DFT results

## In4AlAs2Sb3 (No. 44)
SOGGA results
remark: without LO-TO splitting
highest phonon wavenumber at q = 0 (without LO–TO splitting): 312 cm^-1

## Ba3Sr3Zn2CdGa3 (No. 44)
PET-OMAD-S (machine-learned potential) results
remark: without LO-TO splitting
highest phonon wavenumber at q = 0 (without LO–TO splitting): 114 cm^-1

## Sn6C5Si5 (No. 156)
MACE-MPA-0 (machine-learned potential) results
remark: without LO-TO splitting
highest phonon wavenumber at q = 0 (without LO–TO splitting): 671 cm^-1

## Gd3Se2F4 (No. 139)
GGA-PBEsol results
remark: without LO-TO splitting
highest phonon wavenumber at q = 0 (without LO–TO splitting): 345 cm^-1

## O3-NaCoO2 (No. 166)
PET-MAD-S 1.6+D3(BJ) (machine-learned potential) results
remark: without LO-TO splitting
highest phonon wavenumber at q = 0 (without LO–TO splitting): 583 cm^-1
experiment: highest zone-centre phonon = 586.4 cm⁻¹ (alpha, three-layer hexagonal cell, powder, 300 K, Raman)

## rutile ZnF2 (P42/mnm)
SevenNet-0 (machine-learned potential) results
remark: without LO-TO splitting
highest phonon wavenumber at q = 0 (without LO–TO splitting): 476 cm^-1
experiment: highest zone-centre phonon = 522 cm⁻¹ (rutile, single crystal, B2g, Raman)

## VRhCoIr (Pmmm)
MACE-MPA-0 (machine-learned potential) results
remark: without LO-TO splitting
highest phonon wavenumber at q = 0 (without LO–TO splitting): 224 cm^-1

## K2CdCl2Br2 (No. 139)
PET-OMat-S (machine-learned potential) results
remark: without LO-TO splitting
highest phonon wavenumber at q = 0 (without LO–TO splitting): 226 cm^-1

## HfZrVS6 (P3m1)
MACE-MPA-0+D3(BJ) (machine-learned potential) results
remark: without LO-TO splitting
highest phonon wavenumber at q = 0 (without LO–TO splitting): 345 cm^-1

## TaPd2Au (No. 139)
PET-OMat-S (machine-learned potential) results
remark: without LO-TO splitting
highest phonon wavenumber at q = 0 (without LO–TO splitting): 185 cm^-1

## Ga2Al3N5 (No. 12)
SevenNet-l3i5 (machine-learned potential) results
remark: without LO-TO splitting
highest phonon wavenumber at q = 0 (without LO–TO splitting): 650 cm^-1

## MoCd12 (No. 204)
MACE-MPA-0 (machine-learned potential) results
remark: without LO-TO splitting
highest phonon wavenumber at q = 0 (without LO–TO splitting): 123 cm^-1

## MnFeF6 (R-3)
r²SCAN results
remark: not the ground state; without LO-TO splitting
highest phonon wavenumber at q = 0 (without LO–TO splitting): 591 cm^-1

## In3Sn4 (No. 12)
PET-OMAD-S (machine-learned potential) results
remark: without LO-TO splitting
highest phonon wavenumber at q = 0 (without LO–TO splitting): 128 cm^-1

## CdSbO2Cl (C2/m)
MACE-MPA-0 (machine-learned potential) results
remark: without LO-TO splitting
highest phonon wavenumber at q = 0 (without LO–TO splitting): 562 cm^-1

## RbTl2TaSe4 (I-42m)
r²SCAN results
remark: without LO-TO splitting
highest phonon wavenumber at q = 0 (without LO–TO splitting): 273 cm^-1